Calculated properties

ordered Sn0.125Ge0.25Si0.625 (space group P3m1, #156), Ga at the Ge position (GaGe) (next to 1 Ge and 3 Si), substituted fraction x = 1/8
functional: DFT-r2SCAN
density of electronic states g(E) within roughly 0.4 eV on either side of the Fermi level: 0.077 states/eV per atom

ordered Hf0.5Ti0.5Te2 (space group P-3m1, #164)
functional: r2SCAN+rVV10
density of electronic states g(E) within roughly 0.4 eV on either side of the Fermi level: 0.308 states/eV per atom

Zr4CN3 (space group R-3m), O substituting for N (site 2 of 2), 16.7% O
functional: DFT-PBEsol
density of electronic states g(E) within roughly 0.4 eV on either side of the Fermi level: 0.320 states/eV per atom

Mo6InAs (space group Pm-3, #200), neutral interstitial O (O(i)), cell size N_atoms = 32
functional: PBE+U
density of electronic states g(E) within roughly 0.4 eV on either side of the Fermi level: 0.552 states/eV per atom

MoNbSe4 (space group P-6m2, #187), Bi at the Mo position (BiMo), substituted fraction x = 1/4
functional: DFT-PBE
remark: doubtful
density of electronic states g(E) within roughly 0.4 eV on either side of the Fermi level: 0.597 states/eV per atom

MnP-type NiGe (010), d_slab = 5.2 Å
functional: DFT-PBE
density of electronic states g(E) within roughly 0.4 eV on either side of the Fermi level: 0.574 states/eV per atom

L10 NiPt (space group P4/mmm, #123)
functional: AM05
density of electronic states g(E) within roughly 0.4 eV on either side of the Fermi level: 1.438 states/eV per atom
near-E_F spin polarization: -41.36 %
maximum local spin moment: 0.764 μ_B
observed: Ni0.5Pt0.5 (alloy, Fm-3m): ordered moment 0.28 μB (for Ni, magnetic diffuse neutron scattering)

SnHfNb2S8 (space group P3m1, #156), neutral S vacancy (VS) (site 8 of 8), cell size N_atoms = 48
functional: r2SCAN+D3(BJ)
density of electronic states g(E) within roughly 0.4 eV on either side of the Fermi level: 0.334 states/eV per atom

Mo12CoPtAl2 (space group Fm-3, #202)
functional: DFT-PBE
density of electronic states g(E) within roughly 0.4 eV on either side of the Fermi level: 0.819 states/eV per atom
near-E_F spin polarization: -7.36 %
maximum local spin moment: 0.604 μ_B
enthalpy of mixing ΔH_mix from the Pm-3 end members Mo6PtAl and Mo6CoAl: -0.445 meV/atom

ordered Ge0.75Sn0.25 (space group C2/m, #12), Ga at the Ge position (GaGe) (next to 2 Ge and 2 Sn), substituted fraction x = 1/24
functional: DFT-PBEsol
density of electronic states g(E) within roughly 0.4 eV on either side of the Fermi level: 0.138 states/eV per atom

rock-salt TaC, neutral Ta vacancy (VTa), cell size N_atoms = 32
functional: DFT-PBE
density of electronic states g(E) within roughly 0.4 eV on either side of the Fermi level: 0.318 states/eV per atom

TaNb4N5 (space group Amm2), C substituting for N (site 3 of 5), 20% C
functional: DFT (LDA)
density of electronic states g(E) within roughly 0.4 eV on either side of the Fermi level: 0.328 states/eV per atom

TaWC (space group P3m1), Si substituting for C, 1 in 9
functional: DFT-PBE
density of electronic states g(E) within roughly 0.4 eV on either side of the Fermi level: 0.359 states/eV per atom

PdZnAl4 (space group I422), Ga substituting for Zn, 1 in 4
functional: DFT-PBE
density of electronic states g(E) within roughly 0.4 eV on either side of the Fermi level: 0.334 states/eV per atom

ordered Si1.5Ge0.5C (space group I-4m2, #119)
functional: DFT (LDA)
density of electronic states g(E) within roughly 0.4 eV on either side of the Fermi level: 0.192 states/eV per atom

ZrBr3 (space group P63/mcm, #193), neutral interstitial B (B(i)), cell size N_atoms = 24
functional: PBE+D3(BJ)
density of electronic states g(E) within roughly 0.4 eV on either side of the Fermi level: 0.260 states/eV per atom

Pt2NiCu9 (space group P4/mmm, #123)
functional: DFT-PBE
remark: doubtful
density of electronic states g(E) within roughly 0.4 eV on either side of the Fermi level: 0.456 states/eV per atom

TaMoS4 (space group P-6m2, #187), W at the Mo position (WMo), 1-in-4 doping, with +1% equibiaxial strain parallel to (0001)
functional: r2SCAN+rVV10
density of electronic states g(E) within roughly 0.4 eV on either side of the Fermi level: 0.321 states/eV per atom

Si5C (space group P3m1, #156)
functional: DFT-r2SCAN
density of electronic states g(E) within roughly 0.4 eV on either side of the Fermi level: 0.079 states/eV per atom

LiLaSnP2 (space group Pmmm, #47), neutral P vacancy (VP), cell size N_atoms = 30
functional: DFT-r2SCAN
density of electronic states g(E) within roughly 0.4 eV on either side of the Fermi level: 0.332 states/eV per atom

SrCuP (space group P63/mmc, #194), neutral P vacancy (VP), cell size N_atoms = 24
functional: SCAN
density of electronic states g(E) within roughly 0.4 eV on either side of the Fermi level: 0.225 states/eV per atom

IrO2 (space group P42/mnm)
functional: MS2
density of electronic states g(E) within roughly 0.4 eV on either side of the Fermi level: 0.467 states/eV per atom

TaSiC2 (space group P3m1), neutral C vacancy (next to 4 Ta), 32-atom cell
functional: DFT-PBE
density of electronic states g(E) within roughly 0.4 eV on either side of the Fermi level: 0.262 states/eV per atom

CoNi3Si8 (space group Pmmm, #47), Ga at the Si position (GaSi) (next to 4 Ni), substituted fraction x = 1/16
functional: DFT-PBEsol
density of electronic states g(E) within roughly 0.4 eV on either side of the Fermi level: 0.179 states/eV per atom

TiIrO4 (space group Cmmm), neutral Ir vacancy, 24-atom cell
functional: DFT-PBEsol
density of electronic states g(E) within roughly 0.4 eV on either side of the Fermi level: 0.514 states/eV per atom

Ag3Cu4Al3 (space group P3m1, #156)
functional: DFT-PBEsol
density of electronic states g(E) within roughly 0.4 eV on either side of the Fermi level: 0.247 states/eV per atom

TiSnSe4 (space group P2/m), As substituting for Se (next to 1 Sn and 2 Ti), 1 in 16
functional: DFT-r2SCAN
density of electronic states g(E) within roughly 0.4 eV on either side of the Fermi level: 0.229 states/eV per atom

YNi2B2C (space group I4/mmm), Mn substituting for Ni, 10% Mn
functional: DFT-PBE
density of electronic states g(E) within roughly 0.4 eV on either side of the Fermi level: 0.303 states/eV per atom

fcc Co
functional: DFT-PBE
density of electronic states g(E) within roughly 0.4 eV on either side of the Fermi level: 1.100 states/eV per atom
near-E_F spin polarization: -71.52 %
maximum local spin moment: 1.754 μ_B
observed: Co (cubic close-packed (fcc), nanocrystalline, Fm-3m): ordered moment 1.8 μB (film, 21.6 nm, for Co, 300 K, SQUID magnetometry)

ZnZr2 (space group I4/mmm, #139), neutral interstitial N (N(i)), cell size N_atoms = 27
functional: r2SCAN+rVV10
density of electronic states g(E) within roughly 0.4 eV on either side of the Fermi level: 0.818 states/eV per atom

Sn2Si2S2Te3Se3, 2D slab
functional: DFT-PBEsol
density of electronic states g(E) within roughly 0.4 eV on either side of the Fermi level: 0.226 states/eV per atom
ΔE_mix vs. isostructural 2D SnSiSSe3 and 2D SnSiSTe3: 8.869 meV/atom

Rh2As (space group Fm-3m, #225), P at the As position (PAs), substituted fraction x = 1/8
functional: DFT-PBEsol
density of electronic states g(E) within roughly 0.4 eV on either side of the Fermi level: 0.386 states/eV per atom